Benchmark for K3BiTe3 (P213)

Volume. Measurements give 39.82 Å³/atom (diffraction). Calculations give 35.7 Å³/atom with HSE06+D3, 40.59 Å³/atom with r²SCAN and 38.73 Å³/atom with r2SCAN+rVV10.